DFT results

With r²SCAN, we obtain for Heusler Ru2MnSi (space group Fm-3m) a volume per atom of 12.8 Å3/atom. With r2SCAN+D3, we obtain for ZrAu2 (space group No. 139) a heat of formation of -0.64 eV/atom. Calculations on Pb3Bi(PO4)3 (space group No. 9) (r2SCAN-optimized structure) with G₀W₀@r2SCAN yield a computed band gap of 6.02 eV. With PBE, we obtain for α-cesium lead trichloride an isotropic shear modulus of 9.32 GPa, an orientation-averaged Young's modulus of 24.5 GPa, a Poisson coefficient ν in the isotropic approximation of 0.312, a c11 of 48.8 GPa, a c12 of 8.1 GPa and a c13 of 8.1 GPa. Measurements on CsPbCl3 (Pm-3m) find a shear modulus of 5.67 GPa (cubic perovskite, 323 K, Hill average of single-crystal constants, pulse ultrasonic elastic constants) and a Poisson's ratio of 0.373 (cubic perovskite, 323 K, Hill average of single-crystal constants, pulse ultrasonic elastic constants). Calculations on gold monoiodide (space group No. 138) with PBE yield a volume per atom of 39.1 Å3/atom. Experiment gives it a volume of 32.48 Å³/atom (diffraction). With r2SCAN+rVV10, we obtain for orthorhombic yttrium trifluoride a volume per atom of 11.8 Å3/atom. In experiments on it, the volume is 11.96 Å³/atom (diffraction). With PBE0, we obtain for Be4Si2O7(OH)2 (space group No. 36) a heat of formation of -2.58 eV/atom. Calculations on zirconium(IV) chloride (space group No. 13) with SCAN yield a lattice constant a of 6.426 Å, a cell length b of 7.464 Å, a cell parameter along the c axis of 6.272 Å and a unit-cell angle β of 108.42 deg. When ZrCl4 (P2/c) is measured, a = 6.361, b = 7.407, c = 6.256 Å (X-ray diffraction, on the paper's own axes). With revPBE, we obtain for NaFeO2 (space group Pna21) a heat of formation of -1.45 eV/atom. Experimentally, it has a formation enthalpy of -698.3 kJ/mol (orthorhombic, 298 K). With r²SCAN, we obtain for Zr2Ga (space group No. 140) a heat of formation of -0.53 eV/atom. Experiment gives it a formation enthalpy of -160.2 kJ/mol (powder, high-temperature direct synthesis calorimetry). With revPBE, we obtain for BeBr2 (space group Ibam) (remark: it relaxed far from the starting structure) a lattice constant a of 7.803 Å, a cell length b of 13.875 Å and a cell parameter along the c axis of 5.645 Å. When it is measured, a = 5.569, b = 10.405, c = 5.543 Å (diffraction, on the paper's own axes). Calculations on BST 50/50 (space group No. 225) with r2SCAN0 yield a volume per atom of 12.1 Å3/atom. With HSEsol, we obtain for FeSi-type chromium monosilicide a m_spin(Cr) of 2.85 μB. With revTPSS, we obtain for Nd2Te3 (space group Pnma) a volume per atom of 32.1 Å3/atom. In the lab, it shows a volume of 31.72 Å³/atom (153 K, diffraction). With RPBE, we obtain for chalcopyrite LiInTe2 (space group I-42d) a volume per atom of 35.8 Å3/atom. With RPBE, we obtain for iridium(IV) selenide (space group No. 62) a lattice constant a of 21.425 Å, a cell length b of 3.822 Å and a cell parameter along the c axis of 6.062 Å. As measured, IrSe2 (Pnma) has a = 20.94, b = 3.74, c = 5.93 Å (diffraction, on the paper's own axes). With PBE+D3, we obtain for hafnium tin carbide MAX phase (space group No. 194) a lattice constant a of 3.303 Å and a cell parameter along the c axis of 14.443 Å. As measured, it has a = 3.321, c = 14.37 Å (211 MAX phase, hexagonal, powder, 300 K, energy-dispersive synchrotron XRD). With r²SCAN, we obtain for double perovskite tricalcium tungstate a binding energy per atom relative to free atoms of 6.19 eV/atom. With SCAN, we obtain for Ba4Cu3Ge20 (space group No. 223) a lattice constant a of 10.641 Å. In the lab, Ba4Cu3Ge20 (Pm-3n) shows a = 10.676 Å (diffraction). Calculations on thallium tetrathiophosphate (space group No. 62) with PBE+D3 (remark: D3 may have made this false) yield a volume per atom of 28.8 Å3/atom. When it is measured, the volume is 26.53 Å³/atom (diffraction). Calculations on orthorhombic barium dihydride with rev-vdW-DF2 yield a volume per atom of 18.1 Å3/atom. In experiments on it, the volume is 18.54 Å³/atom (diffraction). With RPBE, we obtain for α-SnSe (space group Pnma) an electronic contribution to the dielectric constant of 12.2. As measured, SnSe (Pnma) has an electronic permittivity of 18 (single crystal, along b, 295 K, far-infrared reflectance). With r2SCAN0, Reuss's bound, as under hydrostatic pressure, we obtain for stibnite Sb2S3 (space group Pnma) a bulk modulus B of 16 GPa. Measurements on Sb2S3 (Pnma) find a bulk modulus of 27.2 GPa (300 K, synchrotron powder XRD). Calculations on C54 titanium disilicide (space group No. 70) with PBE+D3 yield a lattice constant a of 4.732 Å, a cell length b of 8.126 Å and a cell parameter along the c axis of 8.467 Å. In experiments on it, a = 4.8, b = 8.268, c = 8.552 Å (diffraction, on the paper's own axes). Calculations on σ-Ta2Al with OFR2 yield a volume per atom of 16.7 Å3/atom. With PBE0, we obtain for tetragonal CsPb2Br5 (space group I4/mcm) a c33 of 12.8 GPa, a c44 of 6.4 GPa and a c66 of 13.8 GPa. With r2SCAN+rVV10, we obtain for Na2In2SiS6 (space group No. 9) a volume per atom of 24.5 Å3/atom. Experimentally, Na2In2SiS6 (Cc) has a volume of 24.43 Å³/atom (293 K, diffraction). With vdW-DF2, we obtain for NaB15 (space group No. 74) a heat of formation of -0.11 eV/atom. Calculations on rutile-type cobalt difluoride with PBEsol, Reuss's bound at 300 K, on the crystal relaxed again in that yield a bulk modulus B of 110 GPa. In the lab, CoF2 (P42/mnm) shows a bulk modulus of 108.7 GPa. Calculations on Cs2W3O9(TeO3) (space group No. 173) with BLYP yield a volume per atom of 17.9 Å3/atom. In experiments on it, the volume is 16.03 Å³/atom (296 K, diffraction). Calculations on K3NaSn3Se8 (space group P4/nbm) with BEEF-vdW yield a lattice constant a of 8.421 Å and a cell parameter along the c axis of 13.991 Å. Calculations on RbAuI3 (space group No. 12) with r2SCAN, corrected for spin-orbit coupling yield a heat of formation of -0.77 eV/atom.